- alpha-nickel molybdate [C2/m], Se_{Mo} (site 2 of 2), 1 in 4: DD-PBE0 calculated maximum gap around the Fermi energy 2.866 eV, calculated gap between the highest occupied and lowest unoccupied levels 2.866 eV, total spin magnetic moment of the cell 8 μ_B, maximum local spin moment 1.695 μ_B; vs observed: undoped NiMoO4 (C2/m): optical gap = 2.81 eV (powder, UV-Vis diffuse reflectance)
- MgZnS₂ [P-4m2], Ga_{Mg}, 1 in 8: HISS calculated maximum gap around the Fermi energy 3.070 eV, calculated gap between the highest occupied and lowest unoccupied levels 0.631 eV, total spin magnetic moment of the cell 1 μ_B, maximum local spin moment 0.287 μ_B
- zinc-blende magnesium selenide [F-43m], Pt_{Mg}, 1 in 27: rev-vdW-DF2 calculated maximum gap around the Fermi energy 1.130 eV, calculated gap between the highest occupied and lowest unoccupied levels 0.000 eV; vs observed: undoped MgSe (zinc blende, F-43m): band gap = 4.05 eV (300 K)
- M-type lutetium tantalate, Ag_{Lu}, 25% Ag: HSE06 hybrid DFT calculated maximum gap around the Fermi energy 3.522 eV, calculated gap between the highest occupied and lowest unoccupied levels 1.439 eV
- La₃GaO₆ [Cmc2₁]: DD-r²SCANH calculated maximum gap around the Fermi energy 6.535 eV, calculated gap between the highest occupied and lowest unoccupied levels 6.535 eV
- SrMg₂H₆ [P4/mmm], neutral V_{Sr}, 72-atom cell: HSE06 hybrid DFT calculated maximum gap around the Fermi energy 3.705 eV, calculated gap between the highest occupied and lowest unoccupied levels 0.000 eV
- GaAl₄B₃N₈ [Cm], neutral Ga_{Al} (site 4 of 4), 32-atom cell: HSE06 hybrid DFT calculated maximum gap around the Fermi energy 5.494 eV, calculated gap between the highest occupied and lowest unoccupied levels 5.494 eV
- Sr2SnO4 [P42/ncm], Pd substituting for Sn, 1 in 4: sX-LDA calculated maximum gap around the Fermi energy 2.556 eV, calculated gap between the highest occupied and lowest unoccupied levels 2.556 eV; vs observed: undoped Sr2SnO4 (Cmce): optical gap = 4.6 eV (roughly, at an unstated temperature, by optical absorption)
- NaScPb₂O₆ [R3], In_{Pb} (site 1 of 2), 1 in 6: DD-PBE0 calculated maximum gap around the Fermi energy 0.903 eV, calculated gap between the highest occupied and lowest unoccupied levels 0.594 eV, total spin magnetic moment of the cell 1 μ_B, maximum local spin moment 0.286 μ_B
- Cs2MoF6 [P-3m1]: HSE06 hybrid DFT calculated maximum gap around the Fermi energy 4.013 eV, calculated gap between the highest occupied and lowest unoccupied levels 2.232 eV, maximum local spin moment 1.288 μ_B
- Ba₂MgSi₂O₇ (barium magnesium disilicate) [P-42₁m]: HSE06 hybrid DFT calculated maximum gap around the Fermi energy 6.264 eV, calculated gap between the highest occupied and lowest unoccupied levels 6.264 eV; vs observed: Ba2MgSi2O7 (phase not stated): band gap = 7.44 eV (approximate, host of Eu-doped phosphor, photoluminescence excitation)
- wurtzite ZnO [P63mc]: HSE06 hybrid DFT calculated maximum gap around the Fermi energy 2.499 eV, calculated gap between the highest occupied and lowest unoccupied levels 2.499 eV; vs observed: band gap = 3.2 eV (wurtzite)